Simulation summary

Sr$_{2}$Ni$_{3}$AuSb$_{4}$ (space group C222, #21), Si on the Sb site ($\mathrm{Si_{Sb}}$) (site 1 of 3), 1 in 12 by DFT-r2SCAN → unit cell dimension a 6.402 Å, unit-cell edge length b 6.411 Å, lattice parameter c 10.39 Å, mean dopant–neighbour distance over the 4 closest atoms 2.385 Å, ΔV$_{atom}$/V$_{atom}$ -1.925 %
Mo$_{7}$RuN$_{8}$ (space group P3m1, #156), F on the N site ($\mathrm{F_{N}}$) (site 4 of 4), 1 in 16 by DFT-r2SCAN → unit cell dimension a 5.724 Å, lattice parameter c 5.728 Å, mean dopant–neighbour distance over the 6 closest atoms 2.370 Å, ΔV$_{atom}$/V$_{atom}$ 1.441 %
LaAlGe2 (space group Cmcm) by DFT-r2SCAN → unit cell dimension a 4.557 Å, unit-cell edge length b 16.36 Å, lattice parameter c 4.842 Å, density 5.725 g/cm^3, mean nearest-neighbor separation 2.678 Å, shortest nearest-neighbor distance 2.492 Å
Ruddlesden-Popper SrSm$_{2}$Al$_{2}$O$_{7}$ by DFT-PBEsol → unit cell dimension a 3.707 Å, lattice parameter c 19.72 Å; vs expt.: a = 3.716, c = 19.876 Å (Ruddlesden-Popper n=2)
SrCu2Al3 (space group Cmcm), Ga substituting for Al (7-fold site), 1 in 12 by DFT-r2SCAN → unit cell dimension a 10.50 Å, unit-cell edge length b 8.098 Å, lattice parameter c 5.147 Å, mean dopant–neighbour distance over the 7 closest atoms 2.636 Å, ΔV$_{atom}$/V$_{atom}$ -0.297 %
LaY2Pd9 (space group P4/mmm), Ni substituting for Pd (site 2 of 4), 1 in 18 by DFT-r2SCAN → unit cell dimension a 4.125 Å, lattice parameter c 12.33 Å, mean dopant–neighbour distance over the 12 closest atoms 2.874 Å, ΔV$_{atom}$/V$_{atom}$ -0.754 %
ZrTi$_{5}$NbN$_{7}$ (space group Cm, #8), P on the N site ($\mathrm{P_{N}}$) (site 1 of 7), 1 in 21 by DFT-r2SCAN → unit cell dimension a 10.23 Å, unit-cell edge length b 3.081 Å, lattice parameter c 9.231 Å, mean dopant–neighbour distance over the 6 closest atoms 2.328 Å, ΔV$_{atom}$/V$_{atom}$ 2.741 %
La$_{5}$Ni$_{5}$Cu$_{2}$ (space group C2/m, #12), Sr on the La site ($\mathrm{Sr_{La}}$) (11-fold site), 1 in 15 by DFT-r2SCAN → unit cell dimension a 14.44 Å, unit-cell edge length b 3.904 Å, lattice parameter c 11.28 Å, mean dopant–neighbour distance over the 11 closest atoms 3.154 Å, ΔV$_{atom}$/V$_{atom}$ 0.340 %
InGaB2P4 (space group Amm2) by DFT-r2SCAN → unit cell dimension a 3.539 Å, unit-cell edge length b 7.101 Å, lattice parameter c 10.71 Å
hexagonal ditungsten trinitride by r2SCAN+D3(BJ) → unit cell dimension a 2.888 Å, lattice parameter c 15.38 Å, density 12.24 g/cm^3, mean nearest-neighbor separation 2.045 Å, average layer spacing d$_{avg}$ 7.692 Å; vs expt.: a = 2.89, c = 15.286 Å
V$_{4}$Pd (space group Fmmm, #69) by DFT-PBEsol → unit cell dimension a 3.062 Å, unit-cell edge length b 4.244 Å, lattice parameter c 20.43 Å, density 7.761 g/cm^3, mean nearest-neighbor separation 2.511 Å, shortest nearest-neighbor distance 2.485 Å
cubic perovskite rubidium nickel fluoride by DFT-PBEsol → unit cell dimension a 4.037 Å; vs expt.: a = 4.07 Å (3C perovskite, X-ray diffraction)